ordered Hf0.25Zr0.5Ti0.25S2 [P-42m] was studied in HSE06 hybrid DFT, where its calculated smallest valence-to-conduction band gap at the same k-point equals 1.584 eV. BN2Sc [P3m1] was studied in vdW-DF, where its calculated smallest valence-to-conduction band gap at the same k-point equals 2.271 eV. CsCl-type CsI [Pm-3m] was studied in GW (G0W0 from PBE), where its calculated smallest valence-to-conduction band gap at the same k-point equals 5.590 eV. As measured, CsI (Pm-3m) has a band gap of 6.2 eV. LaYTa2O8 [C2] was studied in HSE06@PBE, where its calculated smallest valence-to-conduction band gap at the same k-point equals 6.066 eV. LiNbO3 (LN) [P2_1/c] (+3% uniaxial strain parallel to [010]) was studied in r2SCANh, where its calculated smallest valence-to-conduction band gap at the same k-point equals 4.627 eV. In experiments on unstrained LiNbO3 (R3c), the smallest direct gap is 4.12 eV (optical absorption). Within DFT (PBE), the lead calcium tin oxide PbCaSn2O6 [P4/mmm] (fixed PbCaTi2O6 cell) is found to have a calculated smallest valence-to-conduction band gap at the same k-point of 3.626 eV. Within GW (G0W0 from LDA), ordered Sn0.5Si0.5O2 [I-4] is found to have a calculated smallest valence-to-conduction band gap at the same k-point of 6.382 eV. CdO6Si2Sn [C2/c] (under biaxial strain of -1.2% in the (001) plane) was studied in HSE06@PBE, where its calculated smallest valence-to-conduction band gap at the same k-point equals 4.288 eV.